{"compound": "CdZnCl4", "space_group": "C2/m", "system": "sheet, 1 layer", "method": "PBEsol+D3(BJ)", "electron affinity [eV]": 3.27}
{"compound": "tungsten disulfide (WS₂)", "space_group": "P6₃/mmc", "system": "nanosheet, 2-layer-thick film", "method": "MS2", "electron affinity [eV]": 3.95, "experiment": "WS2 (R3m): electron affinity = 3.62 eV (film, 1 layer, inverse photoemission with UPS)"}
{"compound": "brucite H₂MgO₂", "space_group": "P3̄m1", "system": "nanosheet, 2-layer-thick film", "method": "r2SCAN+D4", "electron affinity [eV]": 0.61}
{"compound": "ordered Mg₀.₄Hg₀.₄Zn₀.₂Te(010) slab", "space_group": "Cm", "system": "6.8-Å-thick slab", "method": "PBEsol", "electron affinity [eV]": 3.81}
{"compound": "ordered Mo₀.₅W₀.₅Te₂", "system": "nanosheet", "method": "HSE06", "electron affinity [eV]": 3.40}
{"compound": "ordered CdS₀.₅Se₀.₅(112̄0) slab", "space_group": "P3m1", "system": "8.6-Å-thick slab", "method": "HSEsol", "electron affinity [eV]": 4.11}
{"compound": "Ga2SeS", "space_group": "P-3m1", "system": "sheet, 4 layers", "method": "PBE+D3(BJ)", "electron affinity [eV]": 4.12}
{"compound": "ordered Sn₀.₅Si₀.₅C(112̄0) slab", "space_group": "P3m1", "system": "6.7-Å-thick slab", "method": "PBE", "electron affinity [eV]": 4.42}